Calculated properties

HSE06+D3 gives trigonal P2 Pd3 S8 [P-3m1, No. 164] a ΔHf of -0.38 eV per atom.
vdW-DF-cx gives cubic Laves phase ScAl₂ a lattice parameter a of 7.547 Å. Measurements on it find a = 7.58 Å (powder XRD).
revPBE gives tolbachite (CuCl₂) (remark: in its own antiferromagnetic order) a magnetic moment of 0.00 Bohr magnetons per atom.
r²SCAN predicts that trigonal Ni31 Si12 [P321, No. 150] has a V/N of 10.7 Å³/atom. Experimentally, it has a volume of 11.01 Å³/atom (diffraction).
r²SCAN gives hexagonal C1 Re2 [P6₃/mmc, No. 194] a lattice parameter a of 2.846 Å and a lattice constant c of 9.848 Å. Measurements on C1 Re2 (P63/mmc) find a = 2.842, c = 9.858 Å (powder XRD).
G0W0 from HSE06 predicts that Rh2O3 [R-3c] (on the r2SCAN structure) has a calculated band gap of 2.56 eV. In experiments on it, the band gap is 1.4 eV (I).
r²SCAN gives monoclinic Cl1 I1 [P2₁/c, No. 14] a V/N of 37.3 Å³/atom. In experiments on it, the volume is 35.72 Å³/atom (diffraction).
r²SCAN+D3 gives zinc-blende GaP a longitudinal sound speed of 6.35 km/s, a speed of sound (shear) of 3.74 km/s and a T_Debye of 452 K. As measured, it has a longitudinal speed of sound of 6.33 km/s, a transverse speed of sound of 3.75 km/s and a Debye temperature of 445 K (cubic, 300 K).
HSE06+D3 gives CsCl-type HfRh a lattice parameter a of 3.213 Å. As measured, it has a = 3.227 Å (experimental value quoted from Pearson's Handbook).
PBE0 gives calcite-type FeBO₃ (remark: the highest polar mode's) a Γ-point TO mode frequency of 1229 1/cm.
revTPSS gives orthorhombic La2 S5 Zr1 [Pnma, No. 62] a calculated band gap of 1.14 eV.
G0W0 from r²SCAN, plus r²SCAN's shift by spin-orbit coupling predicts that orthorhombic Cd1 Cs2 Ge3 S8 [P2₁2₁2₁, No. 19] (r2SCAN+rVV10 optimized structure) has a calculated minimum direct band gap of 4.10 eV. Measurements on it find a band gap of 3.38 eV (orthorhombic).
HSE predicts that NaAl11O17 [P63/mmc] has a lattice parameter a of 5.590 Å and a lattice constant c of 22.569 Å. Experimentally, NaAl11O17 (P63/mmc) has a = 5.594, c = 22.53 Å (β-alumina).
HSE06+D3 gives monoclinic Se3 Zr1 [P2₁/m, No. 11] a ΔHf of -1.26 eV per atom.
PBE0 gives tetragonal BaO₂ a V/N of 16.5 Å³/atom. Measurements on it find a volume of 16.52 Å³/atom (diffraction).
r²SCAN+D4 gives Fe3P [I-4] a V/N of 11.2 Å³/atom.
vdW-DF2 gives fcc Ca [Fm-3m, No. 225] a longitudinal sound speed of 3.99 km/s, a speed of sound (shear) of 1.96 km/s and a T_Debye of 187 K. When it is measured, the longitudinal speed of sound is 4180 m/s (α (Cu type, fcc)), the transverse speed of sound is 2210 m/s (α (Cu type, fcc)) and the Debye temperature is 230 K (fcc, low-temperature value).
RPBE predicts that hcp Y [P63/mmc] has an elastic tensor component C33 of 76.6 GPa, an elastic tensor component C44 of 24.3 GPa and an elastic tensor component C66 of 24.9 GPa. In experiments on it, the C33 is 76.9 GPa, the C44 is 24.3 GPa (single crystal) and the C66 is 24.7 GPa.
HSE gives Lu5Ge3 [P63/mcm] a lattice parameter a of 8.300 Å and a lattice constant c of 6.240 Å. Experimentally, Lu5Ge3 (P63/mcm) has a = 8.24, c = 6.17 Å (hexagonal).
revTPSS gives cubic Yb [Fm-3m, No. 225] a longitudinal sound speed of 2.06 km/s, a speed of sound (shear) of 1.15 km/s and a T_Debye of 104 K. Experimentally, Yb (fcc, Fm-3m) has a longitudinal speed of sound of 1820 m/s. Experimentally, Yb (α) has a Debye temperature of 118 K (0 K, from elastic constants).
r²SCANh gives monoclinic Co1 P2 [P2₁/c, No. 14] (single point on the r2SCAN geometry) a calculated minimum direct band gap of 0.93 eV. In experiments on it, the band gap is 0.34 eV (powder, temperature dependence of resistivity).
vdW-DF3-opt2 predicts that L21 Co₂VGa has a spin moment at the Co site of 0.92 μB and a spin moment at the V site of 0.22 μB.
r²SCANh gives cubic S4 Sc2 Zn1 [Fd-3m, No. 227] (single point on the r2SCAN geometry) a calculated band gap of 1.55 eV. Experiment gives S4 Sc2 Zn1 (Fd-3m) a band gap of 2.1 eV (powder, 300 K, optical).
GGA-PBEsol predicts that cristobalite-type BPO₄ [I-4, No. 82] has a lattice parameter a of 4.376 Å and a lattice constant c of 6.668 Å. Measurements on it find a = 4.342, c = 6.645 Å (tetragonal).
LDA gives half-Heusler ZrCoSb [F-43m] a calculated band gap of 1.09 eV.
G0W0 from r²SCAN predicts that monoclinic Te3 Tl2 [Cc, No. 9] (r2SCAN+rVV10 optimized structure) has a calculated minimum direct band gap of 1.17 eV. Experiment gives Te3 Tl2 (C2/c) a band gap of 0.68 eV.
PBE+D3 predicts that orthorhombic B1 Co1 [Pnma, No. 62] has a V/N of 7.5 Å³/atom. In the lab, it shows a volume of 7.86 Å³/atom (diffraction).
vdW-DF-cx gives V₂CAs MAX phase a lattice parameter a of 3.081 Å and a lattice constant c of 11.288 Å. In experiments on it, a = 3.11, c = 11.3 Å (MAX phase).
HSE gives α-Al₂O₃ an isotropic shear modulus of 164 GPa, a Young's modulus of a randomly oriented polycrystal of 406 GPa, a polycrystalline Poisson's ratio ν of 0.238, an elastic tensor component C11 of 500 GPa, an elastic tensor component C12 of 166 GPa and an elastic tensor component C13 of 122 GPa. Experiment gives Al2O3 (R-3c) a shear modulus of 150 GPa (cutting-tool ceramic), a Young's modulus of 370 GPa (ceramic, 99.5% dense), a Poisson's ratio of 0.22 (α (corundum), 293 K), a C11 of 490.2 GPa (corundum, single crystal, 298 K), a C12 of 162.6 GPa (sapphire, single crystal) and a C13 of 114 GPa (sapphire, single crystal).
r²SCAN0 gives rock-salt MnO (remark: without LO-TO splitting) a maximum zone-center phonon frequency (no LO-TO splitting) of 274 1/cm. When it is measured, the highest zone-centre phonon is 293.6 cm⁻¹ (rhombohedrally distorted rock salt, type-II antiferromagnetic, single crystal, 4.3 K, inelastic neutron scattering).
PBE+D3 gives C15 HoIr₂ a lattice parameter a of 7.490 Å. In the lab, HoIr2 (Fd-3m) shows a = 7.503 Å (diffraction).
r²SCAN0 predicts that wurtzite ZnO [P63mc] has a calculated minimum direct band gap of 3.57 eV. In experiments on it, the band gap is 3.2 eV (wurtzite).